Calculations on hexagonal Na<sub>5</sub>Ir<sub>3</sub>O<sub>12</sub> in P-6, No. 174 with r²SCAN (remark: the magnetic order is undecided) yield a net spin moment of 0.10 Bohr magnetons per atom.

Calculations on orthorhombic Cs<sub>2</sub>PdBr<sub>3</sub>Cl in Amm2, No. 38 (compare: mixture) with PBEsol against the same mixture yield an E(compound) − E(competing-phase mixture) in PBEsol of -19 meV per atom.

With r²SCAN+D3, we obtain for triclinic RbSbAsF<sub>7</sub> in P-1, No. 2 a formation energy from the elements of -2.55 eV/atom.

Calculations on hexagonal CuCN in P6<sub>3</sub>mc, No. 186 with HSE yield a calculated energy gap of 2.69 eV.

With r²SCAN, we obtain for cubic GdTaRu<sub>2</sub> in Fm-3m, No. 225 a calculated density of 12.85 g/cm^3, a formation energy with respect to competing phases of 34 meV per atom, an energy of cohesion of 6.41 eV/atom and a DOS at the Fermi level of 0.21 per eV per atom.

With r²SCAN, we obtain for NaMn2AsS in P2/m a formation energy from the elements of -0.85 eV/atom.

With r²SCAN+D4, we obtain for triclinic C<sub>4</sub>N<sub>4</sub>S in P-1, No. 2 a formation energy from the elements of 0.48 eV/atom.

Calculations on orthorhombic Ca<sub>5</sub>Fe<sub>3</sub>O<sub>8</sub> in F222, No. 22 with r²SCAN+U yield a calculated density of 4.15 g/cm^3.

With r²SCAN, we obtain for Cs4BTe2I3 in C2/m a calculated density of 4.19 g/cm^3, a formation energy with respect to competing phases of 134 meV per atom and an energy of cohesion of 2.89 eV/atom.

Calculations on tetragonal Sr<sub>2</sub>ZnN<sub>2</sub> in I4/mmm, No. 139 with GGA-PBE yield a V/N of 19.3 Å3/atom. Experimentally, Sr2ZnN2 (I4/mmm) has a volume of 19.24 Å³/atom (diffraction).

With r²SCAN+U, we obtain for tetragonal Li<sub>2</sub>MnSiO<sub>4</sub> in I-42m, No. 121 a calculated energy gap of 3.36 eV.

With r²SCAN, we obtain for Ta2CrB6 in P6/mmm a net spin moment of 0.27 Bohr magnetons per atom.

With r²SCAN+U, we obtain for monoclinic KFeO<sub>2</sub> in C2, No. 5 a V/N of 17.9 Å3/atom. In the lab, KFeO2 (Pbca) shows a volume of 15.55 Å³/atom (diffraction).

Calculations on orthorhombic LiTlCdCl<sub>4</sub> in Cmc2<sub>1</sub>, No. 36 with r²SCAN yield a formation energy from the elements of -1.52 eV/atom.

Calculations on cubic BaTe in F-43m, No. 216 with r²SCAN yield a net spin moment of 0.00 Bohr magnetons per atom.

With r²SCAN, we obtain for tetragonal YCo<sub>4</sub>B<sub>4</sub> in P4<sub>2</sub>/nmc, No. 137 a largest atomic magnetic moment of 0.68 μ_B, a μ<sub>0M</sub> of 0.34 T, a Fermi-level spin polarization magnitude of 51 % and a ferromagnetic stabilization energy relative to the lowest competing magnetic order of 7.7 meV per magnetic atom.

With r²SCAN+U+rVV10, we obtain for rhombohedral Hg<sub>3</sub>MnO<sub>2</sub>F<sub>6</sub> in R-3m, No. 166 a calculated density of 8.02 g/cm^3 and a formation energy with respect to competing phases of -34 meV per atom.

Calculations on tetragonal BrLuO4Sb2 in #123 with r²SCAN yield a V/N of 16.0 Å3/atom.

Calculations on triclinic Ra<sub>2</sub>P<sub>2</sub>PoS<sub>5</sub> in P-1, No. 2 with r²SCAN+D4 yield a V/N of 29.2 Å3/atom.

Calculations on HfZrCuP2 in P-3m1 with r²SCAN yield a shear modulus μ of 72 GPa and an elastic modulus (E) of 188 GPa.

Calculations on Ba5Mn3As2F10 in P4mm with r²SCAN+U yield a calculated density of 5.21 g/cm^3.

With r²SCAN+U, we obtain for monoclinic CsNiO<sub>2</sub> in C2/m, No. 12 a calculated density of 4.24 g/cm^3 and a formation energy with respect to competing phases of -4 meV per atom.

Calculations on Ga3Al2As5 in Imm2 with HSE yield a calculated minimum vertical gap between the valence and conduction bands of 1.90 eV. Experiment gives Al0.40Ga0.60As (alloy, F-43m) a band gap of 1.92 eV (film, 296 K, band-edge photoluminescence peak energy, composition by AES).

With a study of an altermagnet's splitting in HSE06 (with r²SCAN's k-mesh correction), we obtain for monoclinic Ag2Fe2TeSe3 in C2, monoclinic (remark: from a coarse k-mesh) an average altermagnetic splitting ⟨ΔE⟩ from HSE06 of 0.096 eV.